Co2Rh3Hf2Nd in No. 55 / DFT (PBE) / unit cell dimension a 6.003 Å / unit-cell edge length b 10.28 Å / length of lattice vector c 4.374 Å
YSb2BN4 in No. 8, at a pressure of 6 GPa / DFT (PBEsol) / harmonic mean of the directional hole effective masses 0.734 m₀
cubic LaTiO3 in Pm-3m, -1.2% biaxial strain in the (001) plane / DFT (r2SCAN) / atomic volume 12.0 Å3/atom [experiment: unstrained LaTiO3 (Pm-3m): volume = 12.05 Å³/atom (diffraction)]
NbTaHfN3 in No. 44 / SevenNet-0 (machine-learned potential) / atomic volume 11.3 Å3/atom